DFT results

With GGA-PBE, we obtain for MnFe3Pd2Ni2 (space group P4mm) a density of states within about 0.2 eV of the Fermi level of 0.780 states/eV per atom, a spin polarisation near the Fermi level of -59.00 % and a largest spin moment on one atom of 3.540 μB.

Calculations on ordered In0.5Ga0.5Se (space group R3m, #160) (+2% biaxial strain in the (0001) plane) with PBE+D3(BJ) yield a lattice constant a of 3.974 Å, a lattice constant c of 24.02 Å, a density of 5.193 g/cm³, a mean distance to the nearest neighbour of 2.588 Å, a shortest distance from Se to its first shell of neighbours of 2.540 Å and a longest distance from Se to its first shell of neighbours of 2.647 Å.

With r²SCAN+rVV10, we obtain for B4CoFe3 (space group C2221, #20) a density of states within about 0.4 eV of the Fermi level of 0.509 states/eV per atom, a spin polarisation near the Fermi level of -46.48 % and a largest spin moment on one atom of 1.764 μB.

Calculations on isoferroplatinum (FePt3) with PET-OMat-S (machine-learned potential) (remark: not the ground state) yield a lowest optical phonon at the zone centre (negative if imaginary) of 104.3 cm⁻¹.

Calculations on Fe4Pt (space group I4/mmm, #139) with PET-OMat-S (machine-learned potential) yield a volume of 12.7 Å³/atom.

With HSE, we obtain for a sheet of Bi2Se3 an electron affinity of 4.81 eV.

With PBE+D3, we obtain for ordered Sn0.5Si0.5Se2 (space group P2, #3) a formation energy of -0.25 eV/atom.

With r²SCAN, we obtain for Cl6Na2Sn (space group Fm-3m, #225) a volume of 26.3 Å³/atom.

With GGA-PBE, we obtain for Ge2InNbO6 (space group Amm2, #38) a hole mass (harmonic mean over directions) of 0.988 m_e.

Calculations on Al2SeS (space group P-6m2) with DFT-LDA yield a lowest optical phonon at the zone centre (negative if imaginary) of 29.07 cm⁻¹.

Calculations on Fe3Ni5 (space group Pmm2, #25) (-1% biaxial strain in the (001) plane) with DFT-LDA yield a computed band gap of 0.00 eV.

As measured, CoPd (alloy, Fm-3m) has an ordered moment of 2 μB (for Co, neutron diffuse scattering). Calculations on CoPd (space group R-3m, #166) with revPBE (remark: not the ground state) yield a density of states within about 0.4 eV of the Fermi level of 1.606 states/eV per atom and a largest spin moment on one atom of 1.984 μB.

Calculations on FMg2ScSe3 (space group P-6m2, #187) (+3% biaxial strain in the (0001) plane) with WC yield a volume of 19.1 Å³/atom.

Calculations on GeHfNi (space group Pnma, #62) with GGA-PBE yield a volume of 15.4 Å³/atom.

Calculations on Sr2ZrTiO6 (space group Fm-3m) with GGA-PBEsol yield a volume of 12.9 Å³/atom.

Calculations on ordered In0.6Al0.4As (space group R3m, #160) (+2% biaxial strain in the (0001) plane) with r²SCAN yield a strain normal to the (0001) plane of -1.042 %.

Calculations on a sheet of In3SbSe6 with DFT-LDA yield a mean distance to the nearest neighbour of 2.652 Å, a height between the outermost atoms of 6.604 Å, a lattice constant a of 3.926 Å, a lattice constant b of 6.756 Å and a mean distance from the In site to its 6 nearest neighbours of 2.774 Å.

With GGA-PBE, we obtain for ordered Ba0.5Sr0.5RuO3 (space group Amm2, #38) (+2.4% biaxial strain in the (001) plane, other dimensions held) a density of states within about 0.2 eV of the Fermi level of 0.657 states/eV per atom.

With r²SCAN, we obtain for LaYCu2Sb4 (space group P4mm) (-1.2% uniaxial strain along [100]) a volume of 23.9 Å³/atom.

Calculations on In2GaSb3 (space group Imm2) with WC yield a volume of 32.4 Å³/atom.

With PW91, we obtain for ordered Sc0.5In0.5N (space group P4/mmm, #123) (-1% uniaxial strain along [110]) an energy relative to the unstrained cell of 0.980 meV/atom and a uniaxial stress, positive in tension of -2.477 GPa.

Calculations on Cu2Mn3O5 (space group R-3m, #166) with GGA-PBE yield a computed band gap of 0.00 eV.

With GGA-PBEsol, we obtain for LaO4Ta (space group P4/mmm, #123) (on the lattice of LuTaO4) a mean distance to the nearest neighbour of 2.129 Å and a mean distance from the La site to its 4 nearest neighbours of 2.306 Å.

With revPBE, we obtain for B2 GaNi (on the lattice of NiAl) a magnetic moment of 0.00 μB/atom.